{"compound": "Hf6NO", "space_group": "P-3", "method": "r2SCAN meta-GGA", "computed band gap [eV]": 0.00}
{"compound": "NaMg5", "space_group": "P6/mmm", "system": "on the lattice of SrMg5", "method": "LDA+U", "computed band gap [eV]": 0.00}
{"compound": "ordered Ga0.2Al0.8Sb", "space_group": "I-4m2", "method": "HSE06 hybrid DFT", "computed band gap [eV]": 1.52, "measured": "Ga0.2Al0.8Sb (alloy, F-43m): band gap = 1.49 eV (300 K, cast ingot, p-type 8.6e17 to 2.8e18 cm-3, optical)"}
{"compound": "Cr3Si-type Nb3Sb", "method": "DFT-LDA", "computed band gap [eV]": 0.00, "measured": "band gap = 0 eV (a metal, no gap)"}